Compound & Space group & System & Functional & Volume [A^3/atom] & experimental value \\
\hline
Ta$_2$V$_3$Cr & #166 & - & SCAN+rVV10 & 14.4 & - \\
C$_2$V$_3$Mo & #164 & - & PET-OMat-S (machine-learned potential) & 11.4 & - \\
thallium(I) selenide (Tl$_2$Se) & #164 & - & PBEsol & 30.8 & - \\
Sc$_2$ZnAl & #123 & +2% equibiaxial strain in (110) & HSE06 & 19.6 & - \\
In$_4$Al$_3$As$_2$Sb$_5$ & #160 & uniaxial [0001] strain of +2% & PBEsol & 30.7 & - \\
RbSnH & #40 & - & r2SCAN & 30.8 & - \\
ZrIn$_2$Si & #139 & - & PBEsol & 19.6 & - \\
InAl$_2$P$_3$ & #156 & at 3 GPa & GFN1-xTB (tight binding) & 22.2 & - \\
ZrNbMoP$_3$ & #146 & - & HSE06 & 15.9 & - \\
calcium stannate (CaSnO$_3$) & #148 & uniaxial [11$\bar{2}$0] strain of -2% & MACE-MPA-0 (machine-learned potential) & 13.8 & unstrained CaSnO3 (R-3): volume = 13.29 Å³/atom (diffraction) \\
HfTi2S5Se & P3m1 & - & optPBE-vdW & 21.6 & - \\
beta-magnesium silicide & - & uniaxial [001] strain of +2.4% & PBEsol & 21.4 & unstrained Mg2Si (Fm-3m): volume = 21.22 Å³/atom (diffraction) \\
LiLa$_2$AuO$_2$Te$_2$ & #115 & -0.75% equibiaxial strain in (001) & PBEsol & 20.8 & - \\
HfZrMoCu & #216 & - & optB88-vdW & 17.8 & - \\
KRbS & #194 & - & LDA & 28.2 & - \\
Ba$_4$SrAu$_2$S$_7$O & #8 & - & MACE-MPA-0 (machine-learned potential) & 27.0 & - \\